First-principles data

With PBE+D4, we obtain for ordered In0.75Ga0.25As (P3m1) (remark: doubtful: it includes the strain energy of another functional's geometry) an energy of formation of -0.2 eV per atom.

With GGA-PBE, we obtain for Ta3Nb2C5 (C2/m) a density of states within about 0.4 eV of the Fermi level of 0.322 states/eV per atom.

Calculations on an Ag substitutional on Hg (AgHg) (8-fold site) in Li4MgHg2Ge (R3m) (substituted fraction x = 1/8) with r²SCAN (remark: doubtful: it includes the strain energy of another functional's geometry) yield a substitution energy of 0.3 eV.

With GGA-PBEsol, we obtain for a Co substitutional on Ag (CoAg) in KAgO (I4/mmm) (substituted fraction x = 1/12) a lattice constant a of 9.701 Å, a lattice constant c of 5.448 Å, a mean distance from the doped site to its 2 nearest neighbours of 1.751 Å and a change in volume per atom of -0.970 %.

With HSE06@PBE, we obtain for an isolated sheet of ordered GaTe0.5Se0.5 (P-3m1) (2L) a computed band gap of 1.7 eV. When GaTe0.5Se0.5 (alloy, monoclinic, C2/m) is measured, the band gap is 1.8 eV (nanostructure, photoluminescence).

With PBE+D3(BJ), we obtain for a (001)-oriented AlCu surface (Pmmn) (film thickness 5.2 Å) (remark: doubtful: it includes the strain energy of another functional's geometry) a surface energy of 1.8 J/m².

With rev-vdW-DF2, we obtain for SnBiSbTe4 (C2/m) a lattice constant a of 27.88 Å, a lattice constant b of 4.405 Å, a lattice constant c of 7.641 Å, a density of 6.823 g/cm³, a mean distance to the nearest neighbour of 3.085 Å and a β of the conventional cell of 95.35 °.

With PBE+D3(BJ), we obtain for a neutral Se vacancy (VSe) (site 2 of 3) in ordered SnS0.5Se1.5 (P-1) (24-atom supercell) a mean outward shift of the defect site's first shell of neighbours of 0.031 Å and a largest shift of a host atom of 0.625 Å.

With HSE06@PBE, we obtain for a (001)-oriented CdAs surface (Pbca) (film thickness 8.2 Å) an ionization potential of 4.9 eV.

With LDA, we obtain for ordered Mg0.5Zn0.5Ni2O4 (I-4) (remark: doubtful) a net moment of 0.3 μB per atom.

With GGA-PBE, we obtain for Ta2NbGe6 (C222) a density of states within about 0.4 eV of the Fermi level of 0.347 states/eV per atom, a shear modulus (Hill average) of 106.6 GPa, a Young's modulus (Hill average) of 257.9 GPa, a highest zone-centre vibration of the computed cell of 253.3 cm⁻¹ and an energy of mixing from TaGe2 and NbGe2 in the P6222 structure of -1.114 meV/atom.

Calculations on Al4BSb5 (Imm2) with GGA-PBEsol yield a lattice constant a of 4.204 Å, a lattice constant b of 21.22 Å, a lattice constant c of 6.007 Å, a density of 4.508 g/cm³, a mean distance to the nearest neighbour of 2.516 Å and a mean distance from Sb to its nearest neighbour of 2.458 Å.

With GGA-PBEsol, we obtain for AlPO4 (aluminum phosphate) (I-4) (at a (001) biaxial strain of -1%) a lattice constant a of 4.986 Å and a lattice constant c of 7.441 Å. Measurements on unstrained AlPO4 (I-4) find a = 4.85, c = 6.6 Å (diffraction).

With GGA-PBE, we obtain for ordered Ga0.25Al0.75N (P3m1) (at a (0001) biaxial strain of +3%) a computed widest gap near the Fermi level of 2.944 eV and a computed gap between filled and empty levels of 2.944 eV. Measurements on Ga0.25Al0.75N (alloy, wurtzite, P63mc) find a band gap of 5.25 eV (film, 300 K, deep-UV photoluminescence).

With LDA, we obtain for the (001) face of cuprostibite (dicopper antimonide) (film thickness 12.3 Å) a work function of 4.8 eV.

Calculations on Sb substituting for Mg (site 1 of 2) in Mg3H4O5 (P-3m1) (1 in 12) with HSE06@PBE yield a computed widest gap near the Fermi level of 1.316 eV, a computed gap between filled and empty levels of 1.144 eV, a net spin moment of the cell of 1 μB and a largest spin moment on one atom of 0.271 μB.

With MACE-MPA-0 (machine-learned potential), we obtain for alpha-germanium telluride (R3m) an energy of formation of -0.1 eV per atom. As measured, it has a formation enthalpy of -49.6 kJ/mol (at 298 K).

With GGA-PBEsol, we obtain for an Au substitutional on Pt (AuPt) in Ir3Pt (Pmmn) (with 12.5% gold) a lattice constant a of 2.731 Å, a lattice constant b of 3.849 Å, a lattice constant c of 10.93 Å, a mean distance from the doped site to its 12 nearest neighbours of 2.758 Å and a change in volume per atom of 0.372 %.

With PET-OMat-S+D3(BJ) (machine-learned potential), we obtain for a Se substitutional on Sb (SeSb) in In3P2Sb (P3m1) (substituted fraction x = 1/4) a substitution energy of -1.0 eV.

Calculations on a neutral Se self-interstitial (Se_i) in TaWSSe3 (P3m1) (24 atoms per supercell, pure elements as reference) with PBE+D3(BJ) yield a defect formation energy of 2.4 eV.

Calculations on a (100)-oriented Pd2Au3 surface (C2/m) (film thickness 12.1 Å) with PET-OMat-S (machine-learned potential) yield a surface energy of 1.2 J/m².

With GGA-PBE, we obtain for a neutral Si-on-Ti antisite defect (SiTi) (8-fold site) in Mn5Si3-type pentatitanium trisilicide (32-atom cell, Si-rich growth conditions) (remark: doubtful: it includes the strain energy of another functional's geometry) a defect formation energy of 0.2 eV.

Calculations on Ag3Al4 (C2/m) with WC yield a density of states within about 0.2 eV of the Fermi level of 0.304 states/eV per atom.

With GGA-PBEsol, we obtain for ordered ScSbSe0.5Te2.5 (Cm) a computed gap between filled and empty levels of 0.000 eV.